{"formula": "rhombohedral germanium telluride", "case": "compare: structure", "xc": "DFT (PBEsol)", "GGA-PBEsol atomic volume [Å^3/atom]": 26.19, "formation energy calculated with the PBEsol functional [eV atom⁻¹]": -0.097, "experimental value": "formation enthalpy -7.8 kcal/mol (298 K); GeTe (Fm-3m): volume 27.27 Å³/atom (diffraction)"}